Computed values

r2SCAN meta-GGA gives cadmium mercury sulfide (CdHg3S4) in R3m (+1.2% uniaxial strain along [11-20]) a lattice constant a of 4.184 Å, a lattice parameter c of 40.88 Å, a ρ of 6.710 g/cm3, a mean NN distance of 2.564 Å, a shortest S–X distance (X in the first shell) of 2.553 Å and a d_max from S to its first coordination shell of 2.577 Å. SevenNet-0 (machine-learned potential) predicts that barium zirconium sulfide (Ba2Zr2S5) in P4/mmm has an incompressibility of 58 GPa. DFT (PBEsol) predicts that MgIn2S3 in P-3m1 has an elastic stiffness c33 of 106.6 GPa, an elastic stiffness c44 of 30.76 GPa, a Poisson's ratio (Hill) of 0.319, a longitudinal sound speed in the polycrystalline material of 4.732 km/s, a transverse acoustic velocity vT in polycrystalline form of 2.438 km/s and a θD^el of 297.1 K. r2SCAN meta-GGA predicts that NbPdAg in I4mm has a ⟨vF⟩ of 1.960 10⁵ m/s. DFT (PBEsol) predicts that cadmium zinc telluride (CdZn3Te4) in I-42m has an average volume per atom of 29.4 Å³ per atom. PET-OMat-S (machine-learned potential) gives yttrium gold silicide (YAuSi) in P63/mmc an average volume per atom of 20.7 Å³ per atom. As measured, YAuSi (P63mc) has a volume of 20.03 Å³/atom (diffraction). GAM predicts that LiAgInTaTe4 in P222 (remark: doubtful: it includes the strain energy of another functional's geometry) has a formation energy from the elements of 0.00 eV atom⁻¹. HSE06 hybrid DFT gives stolzite (PbWO4) (-0.5% uniaxial strain along [001]) a calculated bandgap of 4.51 eV. Measurements on unstrained PbWO4 (scheelite, I41/a) find a band gap of 3.9 eV. r2SCAN meta-GGA gives In6AlN3As4 in R3m a DOS near EF (about ±0.4 eV) of 0.306 states/eV per atom. DFT (PBEsol) gives gallium aluminum arsenide (Ga3Al5As8) in P1 a relative energy vs. the Cm ordering with 50% heteroatomic pairs of 0.225 meV atom⁻¹. M05-2X predicts that antifluorite Mg2C has a calculated lowest direct bandgap of 4.668 eV. MACE-MPA-0 (machine-learned potential) predicts that cobalt nickel indium antimonide (CoNi2InSb) in P-6m2 (+1.5% uniaxial strain along [1-100]) has an average volume per atom of 15.7 Å³ per atom. r2SCAN meta-GGA gives the Ta-Co-Al-Bi compound Ta2Co2AlBi in I-42d an effective mass of electrons of 0.97 mₑ. HSE06 hybrid DFT predicts that magnesium hafnium zirconium nitride (Mg2HfZrN4) in P2/m (+2% biaxial strain in the (001) plane) has an average volume per atom of 11.7 Å³ per atom. r2SCAN meta-GGA predicts that Pt2CoPdNi4Si4 in Amm2 (-0.5% biaxial strain in the (001) plane) has a DOS near EF (about ±0.4 eV) of 0.325 states/eV per atom, an E_strain of 0.622 meV atom⁻¹ and a mean in-plane stress σ∥ (positive = tensile) of -1.675 GPa. r2SCAN meta-GGA gives barium silver nickel antimonide (Ba2AgNiSb2) in P-6m2 a net spin moment of 0.05 μB/atom. DFT (PBEsol) predicts that the Fe-Co-Al compound FeCoAl2 in P4/mmm has a formation energy from the elements of -0.49 eV atom⁻¹. HSE06 hybrid DFT predicts that Li2SOH2 in P1 (P1 order with 58% unlike pairs) has a total-energy difference E − E(ordered Pmn21) of 20.60 meV atom⁻¹. MACE-MPA-0 (machine-learned potential) predicts that Ge2SnS2Te in P-3m1 has a formation energy from the elements of -0.22 eV atom⁻¹. rVV10 gives C5H8O3 in C2/c a VRH shear modulus G of 6.73 GPa, a Young's modulus E in the Hill approximation of 17.23 GPa and a Poisson's ratio (Hill) of 0.281. DFT (PBEsol) gives pyrochlore-type Sc2Si2O7 (+4.5% shear strain between [001] and [110]) a calculated bandgap of 3.69 eV. HSE06 hybrid DFT predicts that Ge6Se5Te in C2/m (at 2 GPa) has a calculated bandgap of 0.17 eV. DFT (PBEsol) predicts that Fe5Ge in P-3m1 has a formation energy from the elements of -0.11 eV atom⁻¹. DFT (PBEsol) gives the Mn-Fe-Co-Ni compound MnFeCo3Ni3 in P4mm (+3.6% biaxial strain in the (001) plane) a lattice constant a of 3.611 Å, a lattice parameter c of 6.674 Å, a ρ of 8.849 g/cm3, a mean NN distance of 2.439 Å, a shortest Mn–X distance (X in the first shell) of 2.469 Å and a d_max from Mn to its first coordination shell of 2.553 Å.